DFT results

Crystal & Symmetry & Case & observed & Theory & Remark & Result \\
\hline
NbSSe & P$\bar{3}$m1 & P$\bar{3}$m1 chemical order, 10% hetero-pairs & - & DFT-r2SCAN & doubtful & density of states within about 0.4 eV of the Fermi level 0.666 states/eV per atom \\
HfZrTaN$_{3}$ & P2$_{1}$/m & - & - & DFT-PBE & - & density of states within about 0.4 eV of the Fermi level 0.347 states/eV per atom \\
orthorhombic FeB$_{4}$ & - & (100) biaxial strain, ε = -2.4% & unstrained FeB4 (Pnnm): volume = 7.28 Å³/atom (diffraction) & SCAN & - & volume 6.9 Å³ per atom \\
layered perovskite K$_{2}$MnF$_{4}$ & - & uniaxial [110] strain of +0.75% & unstrained K2MnF4 (K2NiF4 type, I4/mmm): density = 3 g/cm³ (pycnometry); unstrained K2MnF4 (K2NiF4 type, tetragonal, I4/mmm): a = 4.171, c = 13.259 Å (single crystal, 300 K, neutron diffraction) & DFT-PBEsol & - & lattice constant a 4.184 Å; lattice constant c 13.09 Å; density 3.031 g/cm³; mean distance to the nearest neighbour 2.225 Å; shortest distance from Mn to its first shell of neighbours 2.092 Å; longest distance from Mn to its first shell of neighbours 2.093 Å \\
NaOH & Pbcm & - & - & DFT-r2SCAN & - & calculated smallest direct gap 4.244 eV \\
LaBiO$_{3}$ & R3c & - & - & DFT-PBEsol & - & calculated band gap 3.19 eV \\
CaSnZnO$_{3}$ & P4mm & external pressure of 4 GPa & - & rev-vdW-DF2 & - & change in volume -9.048 % \\
wurtzite InSb & - & (0001) biaxial strain, ε = +0.8% & - & DFT-PBE & - & energy relative to the unstrained cell 1.161 meV/atom; mean in-plane stress, positive in tension 0.631 GPa \\
Hg$_{3}$Cd$_{3}$STe$_{5}$ & Pmmm & - & - & rVV10 & - & density of states within about 0.4 eV of the Fermi level 0.387 states/eV per atom \\
Sr$_{2}$Mn$_{2}$CuO$_{5}$ & C2/m & - & - & PBE+U & - & net moment 0.00 μB per atom \\
Sn3Si3C2Ge4 & Pmm2 & +1% biaxial strain in the (100) plane & - & DFT-PBEsol & - & volume 20.1 Å³ per atom \\
SnSi$_{2}$O$_{6}$ & C2 & (001) biaxial strain, ε = -2.4% & - & DFT-PBE & - & longest distance from O to its first shell of neighbours 1.652 Å; strain normal to the (001) plane 1.076 % \\
RhAl$_{2}$ & P4/mmm & - & - & MACE-MPA-0 (machine-learned potential) & - & bulk modulus 135 GPa \\
Mn$_{6}$ZnGaC$_{2}$ & P4/mmm & - & - & WC & - & calculated band gap 0.00 eV \\
ZnO & P4/mmm & - & ZnO (P63mc): volume = 11.90 Å³/atom (298 K, diffraction) & rVV10 & - & volume 14.4 Å³ per atom \\
ordered Hg$_{0.5}$Zn$_{0.5}$S & P3m1 & uniaxial [11$\bar{2}$0] strain of -1% & - & DFT-PBE & - & energy relative to the unstrained cell 0.479 meV/atom; uniaxial stress, positive in tension -0.575 GPa \\